Simulation summary

- AlB₆N₆P [#42]: PBE+D3(BJ) volume 11 Å³/atom
- 1T-HfSe₂ [#164]: hybrid DFT (HSE06) theoretical band gap 0.9 eV; vs experiment: band gap 1.1 eV
- chalcopyrite ZnSnAs2 [I-42d]: PBE+D3 shear modulus (Hill average) 32.07 GPa, Young's modulus (Hill average) 81.72 GPa, elastic constant C11 86.36 GPa, elastic constant C12 46.98 GPa, elastic constant C13 46.42 GPa, elastic constant C33 90.81 GPa; vs experiment: Young's modulus 97.7 GPa
- In₄PAsSb₂ [#39]: rSCAN (remark: doubtful: it includes the strain energy of another functional's geometry) formation energy -0.3 eV/atom
- tungsten molybdenum oxide WMoO₆, two-dimensional (2D) nanosheet, +1% uniaxial strain along the shortest lattice vector: DFT (PBE) mean electron effective mass 0.52 m_e
- magnesium zinc bromide MgZnBr₄, two-dimensional (2D) nanosheet, lattice fixed to that of MgCdBr₄: DFT (r2SCAN) electron affinity 3.6 eV
- Si₆Ge₃CSn₂ [#8], (001) in-plane biaxial strain of -2.25%: DFT (r2SCAN) density of states within about 0.4 eV of the Fermi level 0.109 states/eV per atom, energy relative to the unstrained cell 11.63 meV/atom, mean in-plane stress, positive in tension -3.652 GPa
- NiClI, two-dimensional (2D) nanosheet, isotropic in-plane strain of +1.2%: DFT (PBE) (remark: doubtful) net magnetic moment 0.7 μB/atom
- wurtzite GaN [#186], (11-20) in-plane biaxial strain of +3%: PBE+D3 volume 12 Å³/atom; vs experiment: unstrained GaN (P63mc): volume 11.52 Å³/atom (diffraction)
- Sn₂GeSi [#25], (001) in-plane biaxial strain of +3%: DFT (PBEsol) energy relative to the unstrained cell 12.65 meV/atom, mean in-plane stress, positive in tension 2.434 GPa
- CaC2-type BaO₂: rSCAN theoretical smallest direct gap 2.659 eV
- alpha-PbO2-type SnO2 [Pbcn]: PET-OMat-S (machine-learned potential) volume 12 Å³/atom; vs experiment: SnO2 (P42/mnm): volume 11.92 Å³/atom (diffraction)
- BiSbSe₃, two-dimensional (2D) nanosheet: DFT-LDA (remark: doubtful: it includes the strain energy of another functional's geometry) formation energy -0.3 eV/atom
- TiNb4Ru5 [P4/mmm]: DFT-LDA volume 15 Å³/atom
- lithium iron fluoride Li₄FeF₇ [#216]: PBE+U net magnetic moment 0.0 μB/atom
- hexagonal diamond Si [P63/mmc]: DFT (PBEsol) shear modulus (Hill average) 60.42 GPa, Young's modulus (Hill average) 149.2 GPa, energy relative to the Cmcm structure -83.68 meV/atom, Poisson's ratio (Hill average) 0.235, Vickers hardness (empirical estimate) 9.123 GPa; vs experiment: Si (Fd-3m): shear modulus 66.2 GPa, Poisson's ratio 0.23 (substrate, approximate), microindentation hardness 1150 kgf/mm²; Si (phase not stated): Young's modulus 164 GPa (polycrystal, indentation modulus, as-grown fluidized-bed granules, nanoindentation)
- magnesium zirconium oxide MgZrO₃ [#221]: DFT (PBE) mean electron effective mass 0.24 m_e
- PbSnSTe [R3m], at 0.5 GPa: B3PW91 (remark: doubtful: the step to a band edge, which was taken from another method's bands, may not hold here) theoretical band gap 0.9 eV
- indium aluminum antimonide InAlSb₂ [#166]: DFT (PBEsol) formation energy 0.0 eV/atom
- barium strontium titanium oxide BaSrTi₂O₆ [#99], (001) in-plane biaxial strain of -1.5%: DFT (PBEsol) strain normal to the (001) plane 2.013 %
- TiSO5 [Pnma], +0.8% biaxial strain in the (001) plane: PET-OMAD-S (machine-learned potential) energy relative to the unstrained cell 0.917 meV/atom, mean in-plane stress, positive in tension 1.329 GPa
- Ge₃Si [#164], -0.8% axial strain in the [0001] direction: RPBE (remark: without LO-TO splitting) highest zone-center phonon frequency 377 cm-1
- Si2CGe [P3m1], +3% biaxial strain in the (0001) plane: DFT (PBEsol) lattice constant a 3.595 Å, lattice constant c 5.886 Å, density 3.548 g/cm³, mean distance to the nearest neighbour 2.070 Å, shortest distance from Ge to its first shell of neighbours 2.164 Å, longest distance from Ge to its first shell of neighbours 2.164 Å
- Si₃As₄ [#159], (0001) in-plane biaxial strain of -3.6%, no out-of-plane cell relaxation: DFT (PBEsol) mean in-plane stress, positive in tension -4.148 GPa
- WSeS [#164], +1.2% axial strain in the [1-100] direction: PBE+D3(BJ) mean transverse strain -0.198 %
- Au₃TaS₂Te₂ [#35]: DFT-LDA (remark: doubtful) static dielectric constant 10
- Cs₃RbClI₃ [#166], (10-10) in-plane biaxial strain of -2%: DFT (PBEsol) lattice constant c 7.535 Å, density 4.530 g/cm³, mean distance to the nearest neighbour 3.739 Å, shortest distance from Cl to its first shell of neighbours 3.739 Å, longest distance from Cl to its first shell of neighbours 3.839 Å, strain normal to the (10-10) plane 1.613 %
- Zn2TiSiO6 [R3]: MACE-MPA-0 (machine-learned potential) shear modulus (Hill average) 104.5 GPa, Young's modulus (Hill average) 267.9 GPa, elastic constant C11 393.0 GPa, elastic constant C12 165.4 GPa, elastic constant C13 113.7 GPa, elastic constant C33 301.2 GPa
- lead oxide Pb₆O [#163]: MACE-MPA-0 (machine-learned potential) volume 28 Å³/atom
- cobalt carbide Co₂C [#58], under +4.5% shear between [001] and [010]: DFT (PBEsol) density of states within about 0.2 eV of the Fermi level 0.947 states/eV per atom, energy relative to the unstrained cell 5.942 meV/atom, shear stress 4.736 GPa
- HfSnSSe₃ [#156]: PBE+D3(BJ) volume 24 Å³/atom
- GaGeSiO₆ [#3], (010) in-plane biaxial strain of -1.5%: DFT-LDA theoretical band gap 0.0 eV